DFT results

When tetragonal SiO2 (No. 141) is calculated with MACE-MPA-0 (machine-learned potential), the volume is 8.9 Å³ per atom. Experiment gives SiO2 (P3221) a volume of 12.56 Å³/atom (diffraction).
We ran Stillinger-Weber (force field) on trigonal Zn4S2SeTe (No. 156) and found that its G_VRH is 36.56 GPa, its Hill-averaged Young's modulus is 97.40 GPa, its elastic constant C11 is 166.7 GPa, its elastic constant C12 is 83.36 GPa, its elastic constant C13 is 62.37 GPa and its elastic constant C33 is 131.5 GPa.
When orthorhombic Ag3Cu3Ga2 (No. 47) is calculated with DFT (PBEsol), the volume is 14.3 Å³ per atom.
When YZr2Co3 (P4/mmm) is calculated with DFT (PBEsol), the ΔEf is -0.27 eV atom⁻¹.
We ran rVV10 on C16H4Cl4N4 (P-1) (at 2 GPa) (remark: doubtful) and found that its hole eff. mass (directional harmonic avg.) is 1.473 m_0.
When GeBiSbTe4 (P21/m) is calculated with r2SCAN+rVV10, the unit cell dimension a is 7.457 Å, the b is 4.299 Å, the unit-cell parameter c is 14.19 Å, the density is 6.777 g/cm³, the avg. NN distance rNN is 2.950 Å and the β angle of the conventional unit cell is 100.0 °.
When NbAg4 (R-3m) is calculated with r2SCAN+rVV10, the mean density of states in a window of roughly ±0.2 eV centred on EF is 0.493 states/eV per atom.
We ran hybrid DFT (HSE06) on rhombohedral PtIn2GeO6 (No. 146) (+1.2% uniaxial strain along [0001]) and found that its volume is 11.9 Å³ per atom.
When cubic HfPo (No. 216) is calculated with OFR2, the volume is 35.4 Å³ per atom. Experimentally, HfPo (P63/mmc) has a volume of 23.95 Å³/atom (diffraction).
When rhombohedral Pb3HgZnS5 (No. 160) is calculated with DFT (LDA), the hole eff. mass (directional harmonic avg.) is 0.335 m_0.
When rhombohedral Pb3Zn2Te5 (No. 166) (on the lattice of Pb3Cd2Te5) is calculated with DFT (r2SCAN), the mean density of states in a window of roughly ±0.2 eV centred on EF is 0.071 states/eV per atom.
When trigonal Hf2SnS2Se4 (No. 156) (at 1 GPa) is calculated with DFT (LDA) (remark: doubtful: the gap is so narrow that the bands may be inverted), the hole eff. mass (directional harmonic avg.) is 0.246 m_0.